When InGeSe in #166 is calculated with HSE, the computed E$_g$ (direct) is 0.57 eV. We ran HSE on BeLiP in #129 and found that its computed E$_g$ (direct) is 2.23 eV. When UCa$_3$As$_4$ in #139 is calculated with HSE, the computed E$_g$ (direct) is 1.19 eV. When cobalt blue (Al$_2$CoO$_4$) is calculated with HSE, the computed E$_g$ (direct) is 5.19 eV. In experiments on Al2CoO4 (Fd-3m), the band gap is 3.9 eV (powder, nanostructure, diffuse reflectance). When Ag$_2$Mn$_3$P$_4$O$_{14}$ in #2 is calculated with r2SCAN+U, the computed E$_g$ (direct) is 2.40 eV. When Al$_2$BeSiN$_4$ in #7 is calculated with HSE, the computed E$_g$ (direct) is 6.51 eV. We ran HSE on KTe$_3$O$_6$F in #148 and found that its computed E$_g$ (direct) is 4.47 eV. When ScCrTeO6 in P-31c is calculated with HSE, the computed E$_g$ (direct) is 4.31 eV, the crystallographic density D$_x$ is 5.31 g/cm3 and the decomposition energy ΔE$_d$ (compound minus competing phases) is 21 meV per atom. When LT-NiMg$_2$H$_4$ is calculated with HSE, the computed E$_g$ (direct) is 2.63 eV. In experiments on it, the band gap is 1.68 eV (low-temperature monoclinic, powder, resistivity and reflection). When SrPo in Fm-3m is calculated with HSE, the computed E$_g$ (direct) is 2.33 eV. We ran HSE on NbCs$_3$Cl$_8$ in #186 and found that its computed E$_g$ (direct) is 1.91 eV. We ran r²SCAN on tetragonal InTe in #140 and found that its computed E$_g$ (direct) is 0.24 eV. Experimentally, it has a band gap of 0.4 eV (tetragonal TlSe-type, 77 K, scanning tunnelling spectroscopy).